AlPO$_{4}$ tridymite (space group P6$_{3}$mc, no. 186) by DFT-PBEsol → average volume per atom 17.7 Å³ per atom [experiment: AlPO4 (P3121): volume = 12.89 Å³/atom (diffraction)]
Re2Co4TlGa (space group R-3m) by DFT-PBEsol (remark: not the ground state) → DOS within ~0.2 eV of E$_{F}$ 1.032 states/eV per atom, near-E$_{F}$ spin polarization 4.69 %, largest local magnetic moment (spin contribution) 1.122 μ_B
GaAlNP (space group Cm) by MACE-MPA-0 (machine-learned potential) (remark: without LO-TO splitting) → highest optical phonon frequency at Γ 614 cm-1
TaNbMoSi6 (space group #17), ordered P2221 structure with 0% unlike-atom pairs by PET-OMat-S (machine-learned potential) → E$_{form}$ -0.48 eV/atom
B$_{2}$NSb (space group P$\bar{6}$m2, no. 187) by rev-vdW-DF2 → mass density 4.242 g/cm3, mean distance to the closest neighbouring atom 1.941 Å, a-axis length 3.362 Å, mean distance between the antimony site and the 3 closest atoms 1.941 Å
CdCu3O4 (space group P3m1) by DFT-r2SCAN → calculated band gap E$_{g}$ 0.00 eV
Ga2AlPAs2 (space group I-4m2) by DFT-r2SCAN (remark: doubtful) → electron effective mass m* 0.33 m_0
K$_{2}$CoPtF$_{6}$ (space group P4/mmm, no. 123) by WC → largest local magnetic moment (spin contribution) 2.530 μ_B
SrSnTi$_{2}$Se$_{6}$ (space group P4/mmm, no. 123) by MACE-MPA-0 (machine-learned potential) → average volume per atom 24.7 Å³ per atom
h-MgO (space group P6$_{3}$/mmc, no. 194) by SevenNet-0 (machine-learned potential) → relative energy (rocksalt phase = 0) 51.93 meV/atom
tetragonal LaC$_{2}$ (space group I4/mmm, no. 139) by DFT-r2SCAN → lowest ω$_{opt}$(Γ) (< 0 if imaginary) 277.9 cm-1
Ga$_{3}$InO$_{6}$ (space group Cm, no. 8) by HSE06@PBE → calculated direct band gap 2.870 eV [experiment: In0.5Ga1.5O3 (alloy, monoclinic beta-Ga2O3 type (dominant), C2/m): band gap = 4.55 eV (film)]
Li2AuBi (space group F-43m) by PBEsol+SOC (remark: doubtful: the k-mesh, or the interpolation on it, may be too coarse) → DOS within ~0.2 eV of E$_{F}$ 0.091 states/eV per atom
WMoS$_{4}$ (space group P$\bar{6}$m2, no. 187) by PBE+D3(BJ) → Voigt–Reuss–Hill shear modulus 47.67 GPa, VRH Young's modulus 114.7 GPa, elastic constant C$_{11}$ 243.0 GPa, elastic constant C$_{12}$ 54.40 GPa, elastic constant C$_{13}$ 10.90 GPa
CdHgSTe (space group P2, no. 3) by PET-OMat-S (machine-learned potential) → Voigt–Reuss–Hill shear modulus 13.14 GPa, VRH Young's modulus 34.10 GPa, Poisson's ratio (Voigt–Reuss–Hill average) 0.298, polycrystalline P-wave velocity 2.566 km/s, shear sound speed (polycrystalline) 1.377 km/s, Debye temperature from elastic constants 150.2 K
AlBNAs (space group P$\bar{6}$m2, no. 187) by DFT (LDA) → average volume per atom 14.8 Å³ per atom
NiClI, sheet, +0.5% biaxial strain in its plane by LDA+U (remark: doubtful) → ionization potential (IP) 6.28 eV
vacancy-ordered double perovskite K$_{2}$HfCl$_{6}$ by PET-OMat-S+D3(BJ) (machine-learned potential) → polycrystalline P-wave velocity 2.866 km/s, shear sound speed (polycrystalline) 1.553 km/s, Debye temperature from elastic constants 171.1 K
C (space group Ia$\bar{3}$, no. 206) by DFT-HSE06 → calculated direct band gap 3.549 eV [experiment: C (diamond, Fd-3m): smallest direct gap = 7.12 eV (single crystal, 133 K, reflectance)]
Zr$_{3}$Fe$_{4}$Sb$_{2}$ (space group P$\bar{6}$2m, no. 189), under uniaxial strain of +1.5% in the [11$\bar{2}$0] direction by SCAN (remark: doubtful: the average over energy may be far from the value at the Fermi level itself, and can even change the other way) → DOS within ~0.2 eV of E$_{F}$ 0.752 states/eV per atom
Al$_{4}$PAs$_{3}$ (space group Pmm2, no. 25), ε$_{biax}$ = -2.4% in the (001) plane by DFT-r2SCAN → E$_{strain}$ 10.63 meV/atom, ⟨σ$_{∥}$⟩ (tension positive) -3.253 GPa
ThCr2Si2-type BaPd2As2 (space group I4/mmm), on the lattice of BaNi2As2 by DFT-PBE → DOS at E$_{F}$ 0.866 states/eV per atom
TaSnS3Se, sheet, -1% biaxial strain in its plane by PET-MAD-S 1.6 (machine-learned potential) → E$_{strain}$ 1.836 meV/atom, average in-plane stress (tensile positive) -0.753 N/m
HfTiVN$_{3}$ (space group P3m1, no. 156) by PET-OMAD-S (machine-learned potential) (remark: without LO-TO splitting) → highest optical phonon frequency at Γ 601 cm-1